According to r2SCAN+rVV10, PtS2 (P-3m1) (remark: doubtful: it relaxed to a cell whose proportions differ from the given one's by over 8%) has a V/N of 19 Å³/atom. Experiment gives it a volume of 18.26 Å³/atom (diffraction). According to DFT (r2SCAN), monoclinic MgCd<sub>2</sub>Zn<sub>3</sub>O<sub>6</sub> (#8) has a minimum distance from O to its nearest neighbors of 1.963 Å and a maximum distance from O to its first-shell neighbors of 2.214 Å.